Simulation summary

[PBE+U] Cs2CaV4O12 (space group P4/mmm, No. 123): E_form = -2.55 eV atom⁻¹
[rev-vdW-DF2] ZnGeO2 (space group Cm, No. 8): E_form = -1.28 eV atom⁻¹
[DFT-PBE] TaSiC2 (space group P3m1, No. 156) (remark: doubtful: it includes the strain energy of another functional's geometry): E_form = -0.03 eV atom⁻¹
[DFT-PBE] Lu2In3Zn3 (space group Pmm2, No. 25): E_form = -0.28 eV atom⁻¹
[DFT-r2SCAN] PbTi2GeO6 (space group P4mm, No. 99) (remark: doubtful: it includes the strain energy of another functional's geometry): E_form = -2.46 eV atom⁻¹
[DFT-r2SCAN] SrCd2Sb2 (space group P-3m1, No. 164): E_form = -0.65 eV atom⁻¹
[PBE+U] Ag2VF5 (space group C2/c, No. 15): E_form = -2.24 eV atom⁻¹
[PW91] GeSb2S4 (space group I-4m2): E_form = -0.26 eV atom⁻¹
[DFT-r2SCAN] MoSi (space group P2_13, No. 198): E_form = -0.32 eV atom⁻¹
[DFT-PBE] niobium digermanide (space group I4/mmm, No. 139): E_form = -0.28 eV atom⁻¹ [experiment: NbGe2 (hexagonal, P6222): formation enthalpy -87.1 kJ/mol, or -0.301 eV/atom (298 K, derived from disproportionation temperature and thermodynamic data)]
[DFT-PBE] DyFe4Ge2 (space group P4_2/mnm, No. 136): E_form = -0.30 eV atom⁻¹
[PBE+D3] SrCaNCl (space group R3m, No. 160) (remark: doubtful: it includes the strain energy of another functional's geometry): E_form = -1.59 eV atom⁻¹
[AM05] Hg2Mg2S3Se (space group P3m1, No. 156): E_form = -0.69 eV atom⁻¹
[r2SCAN+D3(BJ)] Al2SbBi (space group P4mm, No. 99) (remark: doubtful: it includes the strain energy of another functional's geometry): E_form = 0.04 eV atom⁻¹
[MACE-MPA-0 (machine-learned potential)] TaVN2 (space group Cm) (remark: doubtful: it relaxed to a cell whose proportions differ from the given one's by over 8%): E_form = -0.87 eV atom⁻¹
[DFT-PBEsol] ThIr5 (space group P6/mmm): E_form = -0.37 eV atom⁻¹
[MACE-MPA-0 (machine-learned potential)] Ti2W3 (space group C2/m, No. 12): E_form = -0.04 eV atom⁻¹
[PBE+D3(BJ)] Zr2S3Se (space group P3m1, No. 156): E_form = -1.43 eV atom⁻¹
[r2SCAN+SOC] Ga3AlSb4 (space group P3m1, No. 156) (remark: doubtful: it includes the strain energy of another functional's geometry): E_form = -0.22 eV atom⁻¹
[PBE+D4] GaSe (space group P63/mmc): E_form = -0.38 eV atom⁻¹ [experiment: GaSe (P-6m2): formation enthalpy -159 kJ/mol (298 K)]
[DFT-PBEsol] MnFe (space group Pm-3m, No. 221): E_form = 0.08 eV atom⁻¹
[PET-MAD-S 1.6 (machine-learned potential)] Zn2Sn2P3As (space group C2, No. 5): E_form = -0.28 eV atom⁻¹
[DFT-PBE] Pb2AlNbO6 (space group P4/mmm, No. 123) (remark: doubtful: it includes the strain energy of another functional's geometry): E_form = -2.14 eV atom⁻¹
[LAK] SrPbCl4 (space group P4/nmm, No. 129) (remark: doubtful: it includes the strain energy of another functional's geometry): E_form = -2.07 eV atom⁻¹
[r2SCAN+D3(BJ)] NbTiReWS8 (space group Pmm2, No. 25): E_form = -1.01 eV atom⁻¹
[DFT-PBEsol] BaSrRu2O6 (space group P4/mmm) (remark: doubtful: it includes the strain energy of another functional's geometry): E_form = -1.83 eV atom⁻¹
[DFT-PBE] NdNi6Ge6 (space group Cmcm): E_form = -0.37 eV atom⁻¹
[DFT-PBE] TaMo (space group Cmmm, No. 65): E_form = -0.11 eV atom⁻¹
[r2SCAN+D3(BJ)] KAgGeS3 (space group P2_1, No. 4) (remark: doubtful: it includes the strain energy of another functional's geometry): E_form = -0.74 eV atom⁻¹
[DFT-PBE] Ga2AlP2Sb (space group P3m1, No. 156): E_form = -0.31 eV atom⁻¹
[AM05] AgInBi2 (space group Immm, No. 71): E_form = 0.12 eV atom⁻¹
[SevenNet-l3i5 (machine-learned potential)] FeIrCdPb (space group P4mm, No. 99): E_form = 0.48 eV atom⁻¹